Simulation summary

tetragonal HfTi₃O₈ (No. 115), +6.75% shear strain between [110] and [001] | GW (G0W0@PBEsol) (remark: doubtful: the cells may differ in a second way, such as a distortion that only some of them made, so their differences needn't come from the stated change) | theoretical band gap 3.83 eV
tetragonal TaTiC₂ (No. 123), at 5 GPa | DFT-PBEsol | volume 10.3 Å³ per atom
TaS₂, atomically thin sheet, -1.2% biaxial strain in its plane | WC+SOC | density of states within about 0.2 eV of the Fermi level 0.686 states/eV per atom
rocksalt NaBr | DFT (LDA) | volume 24.4 Å³ per atom [observed: volume 26.65 Å³/atom (305 K, diffraction)]
TiSSe, atomically thin sheet, +1% biaxial strain in its plane | PET-OMat-S (machine-learned potential) | lowest optical phonon at the zone centre (negative if imaginary) 61.69 cm⁻¹
hexagonal LiCo₆Bi₄ (No. 187) | WC | net moment 0.38 μB per atom
tetragonal InLiO (No. 123) | PBEsol+SOC | density of states within about 0.2 eV of the Fermi level 0.151 states/eV per atom | mean Fermi velocity 7.709 10⁵ m/s
willemite-II Si₃N₄, -1% biaxial strain in the (001) plane | PW91 | energy relative to the unstrained cell 2.299 meV/atom | mean in-plane stress, positive in tension -3.663 GPa